At the SevenNet-l3i5+D3(BJ) (machine-learned potential) level, InGe2NbO8 (space group I-4m2, #119) shows a volume of 11.7 Å³ per atom.
According to GGA-PBEsol, alpha-GeTe (space group R3m) has a volume of 26.2 Å³ per atom. Experimentally, GeTe (Fm-3m) has a volume of 27.16 Å³/atom (diffraction).
According to PBE+D3(BJ), tantalum molybdenum selenide (TaMoSe4) (space group Cm, #8) has a volume of 20.3 Å³ per atom.
According to GGA-PBEsol, gallium aluminum phosphide (Ga2AlP3) (space group Imm2, #44) has a volume of 20.2 Å³ per atom.
According to PET-MAD-S 1.6+D3(BJ) (machine-learned potential), Bi4Se3Te3 (space group C2/m, #12) has a volume of 31.8 Å³ per atom.
At the r²SCAN level, intermetallic La3GdPt4Bi4 (space group P-43m, #215) shows a volume of 27.3 Å³ per atom.
According to SevenNet-l3i5 (machine-learned potential), BaSrZrTiO6 (space group F-43m, #216) has a volume of 13.8 Å³ per atom.
According to GGA-PBEsol, cadmium zinc oxide (CdZnO2) (space group P3m1, #156) has a volume of 13.8 Å³ per atom.
According to GGA-PBEsol, GaBAsN (space group Cm, #8) has a volume of 12.5 Å³ per atom.
According to GGA-PBE, Al8C3Si3 (space group Cm, #8) has a volume of 15.9 Å³ per atom.
According to EAM (force field), FeAl (iron monoaluminide) (space group R-3m, #166) has a volume of 13.5 Å³ per atom. Experiment gives FeAl (Pm-3m) a volume of 12.32 Å³/atom (diffraction).
According to MACE-MPA-0 (machine-learned potential), Hg2MgZn3Se6 (space group P1) has a volume of 26.5 Å³ per atom.
At the LDA level, Cs2PdCl6 (cesium hexachloropalladate(IV)) (space group Fm-3m, #225) shows a volume of 26.3 Å³ per atom.
According to PET-OMat-S (machine-learned potential), Ag2As2S3Te3 (space group Cm, #8) has a volume of 30.4 Å³ per atom.
According to GGA-PBE, intermetallic CuSn4 (space group Ccce, #68) has a volume of 25.0 Å³ per atom.
According to WC, TiBiFeRuO6 (space group R3) has a volume of 11.5 Å³ per atom.